Computed values

Ru2GeGa [P4/mmm] / HSE06 / calculated band-gap energy: 0.00 eV
TlSbF4 [C2], +2% biaxial strain in the (001) plane / HSE06 (remark: without LO-TO splitting) / highest-frequency Γ mode without LO–TO splitting: 536 cm⁻¹
Zr3SiSe [Cmcm], +0.8% biaxial strain in the (001) plane / MACE-MPA-0 (machine-learned potential) / cell volume per atom: 20.7 Å^3/atom
Cu2GaScTe4 [I-4], on the lattice of Cu2GaAlTe4 / HSE06 / calculated Eg (direct): 1.844 eV
monoclinic zinc molybdate, -1.5% uniaxial strain along [001] / r2SCAN (remark: without LO-TO splitting) / highest-frequency Γ mode without LO–TO splitting: 880 cm⁻¹; vs experiment: unstrained ZnMoO4 (P2/c): highest zone-centre phonon = 878 cm⁻¹ (powder, FT-Raman)
niobium dioxide [R3m] / HISS / calculated band-gap energy: 0.00 eV; vs experiment: NbO2 (I41/a): band gap = 0.88 eV
AsTe2 [C2/m] / PET-OMat-S (machine-learned potential) / cell volume per atom: 30.1 Å^3/atom
CaLaRuCu [Amm2] / HSE06 / formation energy per atom: -0.11 eV/atom
KH4WNS4 [I-4] / HSE06+D3 / calculated Eg (direct): 2.906 eV
ordered CuIn0.5Al0.5S2 [I-42m], -1.5% uniaxial strain along [001] / r2SCAN (remark: without LO-TO splitting) / highest-frequency Γ mode without LO–TO splitting: 451 cm⁻¹
LaYSb [P4/nmm] / PBEsol / cell volume per atom: 30.0 Å^3/atom
PtIn2 [Fm-3m], +3% shear strain between [110] and [001] / HSEsol / D(E) averaged from about 0.2 eV below to about 0.2 eV above EF: 0.323 states/eV per atom / Fermi velocity averaged over the Fermi surface: 13.34 10⁵ m/s / strain-induced change in total energy: 2.812 meV atom⁻¹ / shear stress σs: 1.410 GPa
CuHg2InTeS3 [P1] / LDA (remark: doubtful: the gap is so narrow that the bands may be crossed or inverted) / calculated band-gap energy: 0.03 eV
HfPdZn2 [P4/mmm] / HISS / lowest Γ-point phonon frequency excluding acoustic modes (imaginary reported as negative): 80.57 cm⁻¹
WInO4 [Cmmm], +2% biaxial strain in the (001) plane / r2SCAN / cell volume per atom: 12.3 Å^3/atom
CsRb2AsF6 [R3] / CAM-B3LYP / calculated band-gap energy: 9.12 eV
ordered Ga0.4Al0.6P0.2Sb0.8 [R3m] / TASK / calculated Eg (direct): 1.085 eV
Mg2HgZn5Te8 [P3m1] / PBEsol / cell volume per atom: 30.0 Å^3/atom
ordered Cd0.6Zn0.4Se0.4Te0.6 [R3m], +0.75% biaxial strain in the (0001) plane / PBEsol / strain-induced change in total energy: 0.886 meV atom⁻¹ / direction-averaged in-plane stress σip (positive for tension): 0.645 GPa
TaNb3Se8 [R-3m] / HSEsol / calculated band-gap energy: 0.00 eV
Sc3HfTi2P6 [C2/m] / PET-OMAD-S (machine-learned potential) / lowest Γ-point phonon frequency excluding acoustic modes (imaginary reported as negative): 111.0 cm⁻¹
Al3AsSb2 [I-4m2] / PET-OMAD-S+D3(BJ) (machine-learned potential) / cell volume per atom: 26.1 Å^3/atom
L10 VPt, +3% biaxial strain in the (100) plane / OFR2 / cell volume per atom: 14.5 Å^3/atom; vs experiment: unstrained VPt (P4/mmm): volume = 14.08 Å³/atom (diffraction)
GeSi7 [Cm], -0.8% biaxial strain in the (001) plane / PET-OMAD-S (machine-learned potential) / cell volume per atom: 20.1 Å^3/atom